DFT results

CaSr2Sb2 (P-3m1) was studied in HSE06, where its heat of formation equals -1.1 eV/atom.
Within r2SCAN, ordered Ga0.8Al0.2P (R3m) is found to have a lattice parameter a of 3.859 Å, a unit-cell edge length c of 47.25 Å, a mass per unit volume of 3.766 g/cm³ and a mean nearest-neighbour (NN) spacing of 2.362 Å.
VMo3Ru4 (P-6m2) was studied in PBEsol, where its mass per unit volume equals 10.97 g/cm³, its mean nearest-neighbour (NN) spacing equals 2.671 Å, its lattice parameter a equals 2.735 Å, its unit-cell edge length c equals 17.36 Å and its mean bond length between the V site and its 12 nearest neighbours equals 2.671 Å.
Mo8CrW (P-1) was studied in PET-OMat-S (machine-learned potential), where its polycrystalline shear modulus in the Voigt-Reuss-Hill approximation equals 111.1 GPa, its Young's modulus (Voigt–Reuss–Hill average) equals 290.0 GPa, its Γ-point frequency of the computational cell's topmost phonon branch equals 258.6 1/cm, its E_mix (ref. Mo4Cr and Mo4W, both I4/m) equals 6.679 meV/atom, its Poisson's ratio from the Hill-averaged bulk and shear moduli equals 0.305 and its polycrystalline longitudinal sound velocity equals 6.057 km s⁻¹.
Sr2MnO2Cl2 (I4/mmm) was studied in LDA, where its magnetization M equals 0.6 μ_B/atom.
Within PBEsol, PdNi2Tl (P4/mmm) is found to have an electronic DOS in a window of about ±0.2 eV centered on the Fermi energy of 1.101 states/eV per atom, a mean Fermi speed of 2.307 10⁵ m/s, a spin polarization ratio near the Fermi energy of -44.52 %, a polycrystalline shear modulus in the Voigt-Reuss-Hill approximation of 52.39 GPa, a Young's modulus (Voigt–Reuss–Hill average) of 142.1 GPa and an elastic stiffness coefficient c11 of 219.3 GPa.
NiCuIn4 (P4/mmm) was studied in r2SCAN, where its heat of formation equals -0.1 eV/atom.
Within r2SCAN+SOC, In6AsPS4 (C2/m) is found to have a mean atomic volume of 22 Å3/atom.
Within PBEsol, YAgZn (P-6m2) is found to have a heat of formation of -0.4 eV/atom.
Within PBEsol, TaMoCN (Imm2) (remark: without LO-TO splitting) is found to have an ω_max(Γ) of 688 1/cm.
Within r2SCAN+D3(BJ)-ATM, Bi3SbSe2Te4 (R3m) is found to have a hole eff. mass (directional harmonic avg.) of 0.285 m_e.
Within SevenNet-l3i5+D3(BJ) (machine-learned potential), SiP (silicon phosphide) (R-3m) is found to have a softest optical mode frequency at q = 0 (negative if unstable) of 84.01 1/cm.
Ra2LaBiO6 (C2/m) was studied in PBEsol, where its lattice parameter a equals 10.79 Å, its unit-cell parameter b equals 6.233 Å, its unit-cell edge length c equals 6.288 Å, its mass per unit volume equals 8.616 g/cm³, its mean nearest-neighbour (NN) spacing equals 2.280 Å and its interaxial angle β in the conventional cell equals 125.3 degrees.
Experimentally, MgTiO3 (R-3) has a volume of 10.25 Å³/atom (diffraction). LiNbO3-type magnesium titanate was studied in SevenNet-l3i5 (machine-learned potential), where its mean atomic volume equals 11 Å3/atom.
Within MACE-MPA-0 (machine-learned potential), LiRh2NiC (P4/mmm) is found to have a polycrystalline shear modulus in the Voigt-Reuss-Hill approximation of 65.69 GPa, a Young's modulus (Voigt–Reuss–Hill average) of 172.4 GPa, an elastic stiffness coefficient c11 of 294.0 GPa, an elastic stiffness coefficient c12 of 102.5 GPa, an elastic stiffness coefficient c13 of 79.07 GPa and an elastic stiffness coefficient c33 of 272.6 GPa.
Within SCAN, Ta2Zr2GeSi (P4mm) is found to have a calculated band-gap energy of 0.0 eV.